With HSE06, we obtain for Cd2ZnHgTe4 (space group Pm) a computed band gap of 1.14 eV. With PBEsol, we obtain for TiZrW2Si2 (space group I4mm) a lowest optical phonon at the zone centre (negative if imaginary) of 136.4 cm⁻¹. As measured, BaMoO4 (I41/a) has a volume of 16.67 Å³/atom (298 K, diffraction). With LDA, we obtain for BaMoO4 (space group I4_1/amd) a volume of 18.0 Å³/atom. With DD-r²SCANH, we obtain for Cd2HgZnSe4 (space group Pmm2) a computed band gap of 1.32 eV. Calculations on SrAgGa3 (space group I4mm) with HSE06 (remark: doubtful: it includes the strain energy of another functional's geometry) yield a formation energy of -0.38 eV/atom. With HSE06, we obtain for HfWO5 (space group Amm2) (remark: doubtful) a hole mass (harmonic mean over directions) of 2.693 m_e. Calculations on MgZrMn4 (space group F-43m) with r²SCAN+rVV10 yield a density of states within about 0.2 eV of the Fermi level of 1.093 states/eV per atom. With r²SCAN, we obtain for Cu2Al2Se3Te (space group C2) a hole mass (harmonic mean over directions) of 0.406 m_e.